First-principles data

Q: What does DFT (LDA) give for MnI₂ (C2/m, no. 12)?
A: The volume is 30.9 Å³ per atom.

Q: What does PET-MAD-S 1.6 (machine-learned potential) give for InAl₂P₃ (P3m1, no. 156)?
A: The volume is 22.2 Å³ per atom.

Task: estimate the PET-OMat-S (machine-learned potential) result for Ta₂Nb₂CN₃ (P4/mmm, no. 123) (at a pressure of 8 GPa).
Answer: volume 10.7 Å³ per atom

Measurements on GaAs (F-43m) at ambient pressure find a volume of 22.59 Å³/atom (diffraction).
Task: estimate the GFN1-xTB (tight binding) result for wurtzite GaAs (P6₃mc, no. 186) (at a pressure of 0.5 GPa).
Answer: volume 23.9 Å³ per atom

Task: estimate the r²SCAN+D3(BJ) result for WMo₃S₈ (Pmm2, no. 25).
Answer: volume 17.9 Å³ per atom

Experiment gives ScAlO3 (Pnma) a volume of 9.30 Å³/atom (diffraction).
Q: What does DFT-PBEsol give for ScAlO₃ (I4/mcm, no. 140)?
A: The volume is 9.4 Å³ per atom.

In the lab, unstrained Li3LaBi2 (P-3m1) shows a volume of 24.06 Å³/atom (200 K, diffraction).
Task: estimate the DFT-PBEsol result for Li₃LaBi₂ (P3̄m1, no. 164) (+1% biaxial strain parallel to (0001)).
Answer: volume 24.0 Å³ per atom

Q: What does SevenNet-0 (machine-learned potential) give for Cu2ClBr (R-3m)?
A: The volume is 18.1 Å³ per atom.

As measured, unstrained YNbO4 (C2/c) has a volume of 12.36 Å³/atom (diffraction).
Q: What does PET-OMat-S+D3(BJ) (machine-learned potential) give for YNbO₄ (P2/c, no. 13) (+0.75% biaxial strain parallel to (010))?
A: The volume is 12.4 Å³ per atom.

Task: estimate the DFT-r2SCAN result for InScN2 (P3m1).
Answer: volume 15.0 Å³ per atom

Task: estimate the PET-OMAD-S (machine-learned potential) result for Sb₂AlAs₃ (I4̄m2, no. 119).
Answer: volume 28.0 Å³ per atom

Task: estimate the PBE+D3 result for Mg₃ZnO₄ (Pm3̄m, no. 221).
Answer: volume 9.5 Å³ per atom

Q: What does SevenNet-l3i5 (machine-learned potential) give for C₅Si₇ (P3m1, no. 156)?
A: The volume is 11.7 Å³ per atom.

Task: estimate the DFT-PBE result for Fe₃Co₂Pt (Cmmm, no. 65).
Answer: volume 12.4 Å³ per atom

Q: What does rev-vdW-DF2 give for Zn₃GeO₄ (R3m, no. 160)?
A: The volume is 12.6 Å³ per atom.

Task: estimate the SevenNet-0 (machine-learned potential) result for Ge₁₁Sn (Cm, no. 8).
Answer: volume 24.8 Å³ per atom

Q: What does DFT-PBE give for ScTaO₄ (P4̄m2, no. 115)?
A: The volume is 10.8 Å³ per atom.

Task: estimate the PET-MAD-S 1.6 (machine-learned potential) result for RbAsF₆ (R3̄, no. 148).
Answer: volume 15.0 Å³ per atom

Q: What does DFT-PBEsol give for Cd₂HgSTe₂ (P3m1, no. 156)?
A: The volume is 30.9 Å³ per atom.

As measured, ZnO (P63mc) has a volume of 11.90 Å³/atom (293 K, diffraction).
Q: What does PBEsol+D3 give for zinc-blende ZnO?
A: The volume is 11.7 Å³ per atom.

As measured, SnO2 (P42/mnm) has a volume of 11.92 Å³/atom (diffraction).
Task: estimate the DFT-PBEsol result for SnO₂ (P6₂22, no. 180).
Answer: volume 22.6 Å³ per atom

Task: estimate the SCAN result for Y2LuScO6 (P-6m2).
Answer: volume 14.0 Å³ per atom

Task: estimate the MACE-MPA-0 (machine-learned potential) result for Ba₂TiTaO₆ (P4/mmm, no. 123) (-1.2% biaxial strain parallel to (100)).
Answer: volume 13.6 Å³ per atom

Task: estimate the MACE-MPA-0 (machine-learned potential) result for Ti₃VO₈ (Cmmm, no. 65).
Answer: volume 10.6 Å³ per atom